At the r2SCAN level, tetragonal FeIrAl₂ (I4/mmm) (remark: metallic, and in good metals electrons carry most of the heat) shows a bulk/shear modulus ratio of 1.65, a longitudinal sound velocity of 6.07 km s⁻¹, a transverse sound velocity of 3.51 km s⁻¹, a mean sound speed of 3.90 km s⁻¹, a Debye characteristic temperature of 496 K and a lower limit of lattice thermal conductivity of 1.3 W/mK.
According to r2SCAN+rVV10, β-rhenium(IV) chloride (P2/c) has a bulk/shear modulus ratio of 1.43, a longitudinal sound velocity of 2.71 km s⁻¹, a transverse sound velocity of 1.63 km s⁻¹, a mean sound speed of 1.80 km s⁻¹, a Debye characteristic temperature of 187 K and a lower limit of lattice thermal conductivity of 0.40 W/mK.
According to r2SCAN, orthorhombic CuMnHfSe₄ (Imma) (remark: metallic, and in good metals electrons carry most of the heat) has a bulk/shear modulus ratio of 2.85, a longitudinal sound velocity of 3.95 km s⁻¹, a transverse sound velocity of 1.93 km s⁻¹, a mean sound speed of 2.17 km s⁻¹, a Debye characteristic temperature of 230 K and a lower limit of lattice thermal conductivity of 0.55 W/mK.
At the r2SCAN level, tetragonal Pd₃Pt₂Ag (P4/mmm) (remark: metallic, and in good metals electrons carry most of the heat) shows a bulk/shear modulus ratio of 3.34, a longitudinal sound velocity of 4.24 km s⁻¹, a transverse sound velocity of 1.96 km s⁻¹, a mean sound speed of 2.21 km s⁻¹, a Debye characteristic temperature of 265 K and a lower limit of lattice thermal conductivity of 0.73 W/mK.
At the r2SCAN level, monoclinic La₂Mg₃Zn₂ (C2/m) (remark: metallic, and in good metals electrons carry most of the heat) shows a bulk/shear modulus ratio of 2.39, a longitudinal sound velocity of 3.91 km s⁻¹, a transverse sound velocity of 2.03 km s⁻¹, a mean sound speed of 2.27 km s⁻¹, a Debye characteristic temperature of 230 K and a lower limit of lattice thermal conductivity of 0.51 W/mK.
According to r2SCAN, rhombohedral Ba₂CdB₆O₁₂ (R3̄) has a bulk/shear modulus ratio of 2.38, a longitudinal sound velocity of 4.84 km s⁻¹, a transverse sound velocity of 2.51 km s⁻¹, a mean sound speed of 2.81 km s⁻¹, a Debye characteristic temperature of 364 K and a lower limit of lattice thermal conductivity of 1.0 W/mK.
At the r2SCAN+rVV10 level, monoclinic C₁₀H₁₈O₆ (P2₁/c) shows a bulk/shear modulus ratio of 1.68, a longitudinal sound velocity of 4.31 km s⁻¹, a transverse sound velocity of 2.48 km s⁻¹, a mean sound speed of 2.76 km s⁻¹, a Debye characteristic temperature of 428 K and a lower limit of lattice thermal conductivity of 1.4 W/mK.
According to r2SCAN+U, apatite-type Ba₅Mn₃O₁₂F has a bulk/shear modulus ratio of 2.45, a longitudinal sound velocity of 4.60 km s⁻¹, a transverse sound velocity of 2.37 km s⁻¹, a mean sound speed of 2.65 km s⁻¹, a Debye characteristic temperature of 304 K and a lower limit of lattice thermal conductivity of 0.77 W/mK.
At the r2SCAN+rVV10 level, tetragonal La₂ZnBi₄ (P4̄m2) (remark: metallic, and in good metals electrons carry most of the heat) shows a bulk/shear modulus ratio of 1.80, a longitudinal sound velocity of 3.27 km s⁻¹, a transverse sound velocity of 1.85 km s⁻¹, a mean sound speed of 2.06 km s⁻¹, a Debye characteristic temperature of 196 K and a lower limit of lattice thermal conductivity of 0.40 W/mK.
At the r2SCAN level, Nb2Ni2Pd (P4/mbm) (remark: metallic, and in good metals electrons carry most of the heat) shows a bulk/shear modulus ratio of 2.75, a longitudinal sound velocity of 5.83 km s⁻¹, a transverse sound velocity of 2.88 km s⁻¹, a mean sound speed of 3.24 km s⁻¹, a Debye characteristic temperature of 396 K and a lower limit of lattice thermal conductivity of 1.1 W/mK.
According to r2SCAN, rhombohedral LiBa₅Nb₄O₁₅ (R3̄m) (remark: metallic, and in good metals electrons carry most of the heat) has a bulk/shear modulus ratio of 1.86, a longitudinal sound velocity of 6.03 km s⁻¹, a transverse sound velocity of 3.37 km s⁻¹, a mean sound speed of 3.76 km s⁻¹, a Debye characteristic temperature of 465 K and a lower limit of lattice thermal conductivity of 1.2 W/mK.
According to r2SCAN, tetragonal CaGa₂Al₄ (P4₂/mnm) (remark: metallic, and in good metals electrons carry most of the heat) has a bulk/shear modulus ratio of 1.76, a longitudinal sound velocity of 5.82 km s⁻¹, a transverse sound velocity of 3.31 km s⁻¹, a mean sound speed of 3.68 km s⁻¹, a Debye characteristic temperature of 412 K and a lower limit of lattice thermal conductivity of 0.98 W/mK.
At the r2SCAN+U level, NiFeGaO4 (P4122) shows a bulk/shear modulus ratio of 2.42, a longitudinal sound velocity of 7.47 km s⁻¹, a transverse sound velocity of 3.86 km s⁻¹, a mean sound speed of 4.32 km s⁻¹, a Debye characteristic temperature of 591 K and a lower limit of lattice thermal conductivity of 1.8 W/mK.
At the r2SCAN level, tetragonal NiRh₄CuAl₂ (P4/mmm) (remark: metallic, and in good metals electrons carry most of the heat) shows a bulk/shear modulus ratio of 2.29, a longitudinal sound velocity of 6.03 km s⁻¹, a transverse sound velocity of 3.17 km s⁻¹, a mean sound speed of 3.54 km s⁻¹, a Debye characteristic temperature of 450 K and a lower limit of lattice thermal conductivity of 1.2 W/mK.
According to r2SCAN+rVV10, monoclinic Ba₃Sn₂S₇ (P2₁/c) has a bulk/shear modulus ratio of 2.14, a longitudinal sound velocity of 3.63 km s⁻¹, a transverse sound velocity of 1.95 km s⁻¹, a mean sound speed of 2.18 km s⁻¹, a Debye characteristic temperature of 212 K and a lower limit of lattice thermal conductivity of 0.45 W/mK.
According to r2SCAN+rVV10, monoclinic RbTl₅Cl₆ (C2/m) has a bulk/shear modulus ratio of 3.38, a longitudinal sound velocity of 2.43 km s⁻¹, a transverse sound velocity of 1.12 km s⁻¹, a mean sound speed of 1.26 km s⁻¹, a Debye characteristic temperature of 118 K and a lower limit of lattice thermal conductivity of 0.25 W/mK.
According to r2SCAN+U, CoPt2O6 (P-31m) (remark: metallic, and in good metals electrons carry most of the heat) has a bulk/shear modulus ratio of 2.28, a longitudinal sound velocity of 5.24 km s⁻¹, a transverse sound velocity of 2.75 km s⁻¹, a mean sound speed of 3.08 km s⁻¹, a Debye characteristic temperature of 416 K and a lower limit of lattice thermal conductivity of 1.2 W/mK.
At the r2SCAN+rVV10 level, monoclinic Ba₂ZnGaN (P2₁/m) (remark: metallic, and in good metals electrons carry most of the heat) shows a bulk/shear modulus ratio of 2.44, a longitudinal sound velocity of 3.36 km s⁻¹, a transverse sound velocity of 1.73 km s⁻¹, a mean sound speed of 1.94 km s⁻¹, a Debye characteristic temperature of 192 K and a lower limit of lattice thermal conductivity of 0.42 W/mK.
According to r2SCAN, orthorhombic Rh₅GaB₂ (Immm) (remark: metallic, and in good metals electrons carry most of the heat) has a bulk/shear modulus ratio of 2.90, a longitudinal sound velocity of 5.77 km s⁻¹, a transverse sound velocity of 2.81 km s⁻¹, a mean sound speed of 3.15 km s⁻¹, a Debye characteristic temperature of 408 K and a lower limit of lattice thermal conductivity of 1.2 W/mK.
At the r2SCAN+U level, triclinic CrO(PO₄) (P1̄) shows a bulk/shear modulus ratio of 1.42, a longitudinal sound velocity of 5.52 km s⁻¹, a transverse sound velocity of 3.33 km s⁻¹, a mean sound speed of 3.68 km s⁻¹, a Debye characteristic temperature of 481 K and a lower limit of lattice thermal conductivity of 1.3 W/mK.
At the r2SCAN level, orthorhombic SmNiGe₂ (Cmcm) (remark: metallic, and in good metals electrons carry most of the heat) shows a bulk/shear modulus ratio of 2.07, a longitudinal sound velocity of 4.68 km s⁻¹, a transverse sound velocity of 2.54 km s⁻¹, a mean sound speed of 2.83 km s⁻¹, a Debye characteristic temperature of 321 K and a lower limit of lattice thermal conductivity of 0.79 W/mK.
According to r2SCAN, LaIr3Al2 (P6/mmm) (remark: metallic, and in good metals electrons carry most of the heat) has a bulk/shear modulus ratio of 1.97, a longitudinal sound velocity of 4.96 km s⁻¹, a transverse sound velocity of 2.73 km s⁻¹, a mean sound speed of 3.04 km s⁻¹, a Debye characteristic temperature of 348 K and a lower limit of lattice thermal conductivity of 0.86 W/mK.
At the r2SCAN level, rhombohedral Pd₂AlSn₄ (R3̄m) (remark: metallic, and in good metals electrons carry most of the heat) shows a bulk/shear modulus ratio of 3.02, a longitudinal sound velocity of 4.00 km s⁻¹, a transverse sound velocity of 1.92 km s⁻¹, a mean sound speed of 2.15 km s⁻¹, a Debye characteristic temperature of 229 K and a lower limit of lattice thermal conductivity of 0.56 W/mK.
At the r2SCAN level, TeO2 (C2) shows a bulk/shear modulus ratio of 1.92, a longitudinal sound velocity of 2.98 km s⁻¹, a transverse sound velocity of 1.65 km s⁻¹, a mean sound speed of 1.84 km s⁻¹, a Debye characteristic temperature of 218 K and a lower limit of lattice thermal conductivity of 0.55 W/mK. When TeO2 (P41212) is measured, the transverse speed of sound is 0.617 km/s (slow shear wave). When TeO2 (P43212) is measured, the mean speed of sound is 1.907 km/s (single crystal, 303 K) and the Debye temperature is 231.9 K (single crystal, 303 K, from elastic constants, resonant ultrasound elastic constants). When TeO2 (tetragonal, P41212) is measured, the longitudinal speed of sound is 3.512 km/s (298 K, Hill average from single-crystal constants, ultrasonic pulse).